Within r²SCAN-L, AgCuZnGeTe4 [I-4] (+1.5% biaxial strain in the (001) plane) is found to have a theoretical band gap of 0.00 eV.

Within HSE06, Cd2Zn3Se3Te2 [R3m] (+1% biaxial strain in the (11-20) plane) is found to have a theoretical band gap of 0.81 eV.

Within HSE06+D3(BJ), P₂OS₂ [Cmc2₁] (in the unit cell of As₂OS₂) is found to have a theoretical band gap of 1.36 eV.

Within HSE06, VNa₂KO₄ [I4̄2m] is found to have a theoretical band gap of 5.66 eV.

Sn₂Cu₂Y₂Se₅S [P1] was studied in HSE06 (remark: doubtful: the cells may differ in a second way, such as a distortion that only some of them made, so their differences needn't come from the stated change), where its theoretical band gap equals 1.61 eV.

POFCl2 [P21/c] (at 8 GPa) was studied in r²SCAN+D4, where its theoretical band gap equals 6.07 eV.

Zr4C3P [Pm-3m] was studied in LDA, where its theoretical band gap equals 0.00 eV.

Within r²SCAN, SnSrK₂Te₄ [I4̄2m] (uniaxial [100] strain of -0.75%) is found to have a theoretical band gap of 1.27 eV.

SnIn₃AgAu [Pmm2] (under 3 GPa) was studied in GAM, where its theoretical band gap equals 0.00 eV.

IrBaSiO₆ [P312] was studied in HSE06 (remark: doubtful), where its theoretical band gap equals 0.96 eV.

Within RS-DDH, Re₂NiO₈ [P3̄m1] ((0001) plane strained biaxially by +1%) is found to have a theoretical band gap of 5.71 eV.

Within HSE06, AlNi₃Ti₂ [P4/mmm] (in the unit cell of Ti₂Ru₃Al) is found to have a theoretical band gap of 0.00 eV.

wurtzite BP ((101̄0) plane strained biaxially by +0.5%) was studied in r²SCAN0, where its theoretical band gap equals 2.49 eV. Experiment gives unstrained BP (F-43m) a band gap of 2.2 eV (powder, optical spectroscopy).

Sn₂ScY [Pm] was studied in HSE06, where its theoretical band gap equals 0.00 eV.

Within TM, NbGe [P63/mmc] (on the lattice of HfGe) is found to have a theoretical band gap of 0.00 eV.

SnInSb [P3m1] was studied in LAK, where its theoretical band gap equals 0.00 eV.

Ga₂AlInSb₄ [I4̄] was studied in HSE06, where its theoretical band gap equals 0.95 eV.

Within HSE06, BaMg2As2 [Fddd] (on the lattice of BaMg2P2) is found to have a theoretical band gap of 1.40 eV.

ordered CuBr₁.₅Cl₀.₅ [Pm] was studied in HSE06+D3(BJ) (remark: doubtful), where its theoretical band gap equals 1.43 eV.

Within HSE06, Mo₃NbTa [I4mm] is found to have a theoretical band gap of 0.00 eV.

Ga₂Te₅ [I4/m] (under +3.6% shear between [001] and [110]) was studied in HSE06, where its theoretical band gap equals 1.63 eV. When Ga2Te5 (I4/m) is measured, the smallest direct gap is 1.36 eV (film, optical absorption corrected for scattering).

GaN (under +2.25% shear between [112̄0] and [11̄00]) was studied in PBEsol, where its theoretical band gap equals 1.81 eV. Measurements on unstrained GaN (2H, P63mc) find a band gap of 3.39 eV (direct).

ZnBeSe₂ [P3m1] (uniaxial [0001] strain of -4.5%) was studied in RS-DDH, where its theoretical band gap equals 3.64 eV.

AlGa₃N₃P [R3m] ((0001) plane strained biaxially by +1%) was studied in HLE17, where its theoretical band gap equals 0.56 eV.